GGA-PBE predicts that W (Im-3m) has a K_0 of 305 GPa. In the lab, it shows a bulk modulus of 308 GPa (bcc, earlier compression experiment).
PET-OMat-S (machine-learned potential) predicts that ordered PbTe0.5S0.5 (No. 166) (under biaxial strain of +3% in the (0001) plane) has a strain energy of 9.583 meV atom⁻¹ and a half-trace of the in-plane stress tensor (compression negative) of 1.640 GPa.
GGA-PBEsol predicts that Lu2AgTl (No. 225) (under an applied pressure of 4.5 GPa) has a unit-cell parameter a of 7.053 Å, a mass density of 12.54 g/cm3, an average nearest-neighbor distance of 3.054 Å, a shortest Tl nearest-neighbour distance of 3.054 Å, a largest Tl–ligand distance in the first coordination shell of 3.054 Å and a relative change in volume ΔV/V_0 of -4.978 %.
r²SCAN predicts that CaZn3O4 (No. 121) (+1% uniaxial strain parallel to [100]) has a c-axis length of 9.036 Å, a mass density of 4.773 g/cm3, an average nearest-neighbor distance of 2.010 Å, a shortest Zn nearest-neighbour distance of 1.974 Å and a largest Zn–ligand distance in the first coordination shell of 1.994 Å.
GFN1-xTB (tight binding) predicts that Al3P2As (No. 156) (remark: without LO-TO splitting) has a highest phonon wavenumber at q = 0 (without LO–TO splitting) of 414 cm^-1.
LDA predicts that ScB3N4 (No. 44) (under an applied pressure of 3 GPa) has a V/N of 9 Å3/atom.
PET-OMAD-S (machine-learned potential) gives InBSi (No. 194) a K_0 of 70 GPa.
revPBE predicts that TiSiO4 (C2) (remark: doubtful: it includes the strain energy of another functional's geometry) has an E_form of -2.8 eV per atom.